DFT results

r2SCAN meta-GGA predicts that the (010) surface of WRh₅ intermetallic (space group Amm2) (5.4 Å thick) has a WF of 4.61 eV.

DFT (PBEsol) predicts that the (010) surface of cobalt chromium phosphide (CoCrP₂) (space group P2₁/m) (6.1 Å thick) has an E_surf of 2.28 J/m^2.

r2SCAN meta-GGA gives Br_Se (next to 3 Mg and 3 Pb) in magnesium lead selenide (MgPbSe₂) (space group C2/m) (sublattice concentration 1/16) an a of 13.70 Å, a unit-cell parameter b of 4.051 Å, a unit-cell parameter c of 7.445 Å, a mean dopant–neighbour distance over the 6 closest atoms of 3.088 Å and a volumetric strain based on volume per atom of 0.484 %.

r²SCAN+D3(BJ) predicts that the (110) surface of Y2V2O7 (space group C2/m) (10.7 Å film) has a calculated Eg of 0.49 eV.

rev-vdW-DF2 predicts that V_Ta⁰ (site 1 of 3) in hafnium tantalum niobium carbide (Hf₃Ta₄NbC₈) (space group P2/m) (32 atoms/cell) has a DOS near EF (about ±0.4 eV) of 0.237 states/eV per atom.

DFT (PBEsol) gives Lu_Ti in ramsdellite-type TiO₂ (sublattice concentration 1/8) (remark: doubtful: the moment doesn't fit the electron count, so bands are partly filled on this k-mesh) a net spin magnetization integrated over the cell of 0.688 μB and a highest spin moment of any atom of 0.130 μB.

optB86b-vdW gives the (001) surface of niobium nickel germanide (NbNiGe) (space group I4/mmm) (19.3 Å thick) a WF of 3.71 eV.

r²SCAN+SOC predicts that the (110) surface of YbPb intermetallic (space group P4/mmm) (12.5 Å thick) (remark: doubtful) has a WF of 3.34 eV.

r2SCAN meta-GGA gives roquesite (CuInS₂) a bulk modulus of 74 GPa. Measurements on CuInS2 (I-42d) find a bulk modulus of 75 GPa.

r2SCAN meta-GGA predicts that the (101̄0) surface of MgZr₆Bi₂ intermetallic (space group P6̄2m) (20.2 Å thick) has a WF of 3.48 eV.

r2SCAN meta-GGA gives barium gold gallium germanide (BaAu₂GaGe) (space group P4/nmm) an a of 4.627 Å, a unit-cell parameter c of 10.59 Å, a density ρ of 9.867 g/cm^3, an average nearest-neighbor distance ⟨dNN⟩ of 2.827 Å and a minimum interatomic distance of 2.655 Å.

r2SCAN meta-GGA gives the (010) surface of C54 TiGe₂ (space group Fddd) (6.4 Å thick) a WF of 4.66 eV.

HSE06 hybrid DFT gives the (100) surface of iridium indium oxide (IrIn₂O₆) (space group Pnnm) (10.0 Å thick) (remark: doubtful: it includes the strain energy of another functional's geometry) an E_surf of 0.71 J/m^2.

DFT (PBEsol) gives Sb_Se (site 2 of 5) in Cd₄Zn₂Se₅Te (space group P3m1) (sublattice concentration 1/15) (remark: doubtful) a net spin magnetization integrated over the cell of 0.209 μB and a highest spin moment of any atom of 0.045 μB.

WC gives the (112̄0) surface of barium gold oxide (BaAuO₂) (space group P6₃/mmc) (10.5 Å thick) (remark: doubtful: a missing or small moment may come from starting with too little spin, or none) a DOS near EF (about ±0.2 eV) of 1.561 states/eV per atom.

HSE06 hybrid DFT gives a slab model of the (0001) surface of Pt₂Au intermetallic (approx. thickness: 14 Å, orientation: {111} (parent cubic basis), substitution: Ni for outermost Pt) a calculated Eg of 0.00 eV.